Calculated properties

Compound & Space group & Case & experiment & Method & Remark & Result \\
\hline
Lu2Ru2Al & C2/c & (11-1) surface & - & RPBE & on (11−1), nearest to Ru & RPBE activation energy for N2 dissociation from the gas phase 0.26 eV; RPBE activation energy for N2* dissociation 1.25 eV; RPBE transition-state energy for N2 dissociation 0.26 eV; RPBE energy of N2 fragments coadsorbed on neighboring sites -0.93 eV \\
Pd5GaP (palladium gallium phosphide) & P4/mmm & - & - & r²SCAN & - & density 10.17 g/cm3; energy above the convex hull of competing phases -18 meV/atom; cohesive energy (E_coh) 4.40 eV/atom; Fermi-level density of states 0.12 per eV per atom \\
CaBeGe & P4/nmm & - & - & r2SCAN+rVV10 & - & net magnetic moment μ 0.00 Bohr magnetons per atom \\
indium(III) telluride (In2Te3) & Cc & - & In2Te3 (F-43m): volume = 35.18 Å³/atom (diffraction) & r²SCAN & - & volume 37.2 Å³ per atom \\
Sc5C2O3(001) slab & I4/mmm & - & - & r²SCAN & - & E_surf 0.91 J m⁻² \\
SiO2: α-quartz with 2 B and 3 O added, in charge state −2, structure 416804 & - & - & - & our DFT code (PBEsol) & - & energy difference ΔE with respect to the starting configuration -2.36 eV \\
CuGaS2 + 45% CuGaSe2 (dopants: Zn 10^20.7/cm³ and Ag 10^20.7/cm³, growth conditions: 950 °C, anion share 1, Cu share 1) & - & - & - & VASP (PBEsol with hybrid band edges) & - & log₁₀(p/cm⁻³) 18.21; μ − μ_sat -0.197 eV \\
4H-SiC cell with 4 extra C, 1 missing Si and net charge −2 (structure no. 742333) & - & - & - & our DFT code (PBEsol) & - & energy difference ΔE with respect to the starting configuration 1.50 eV \\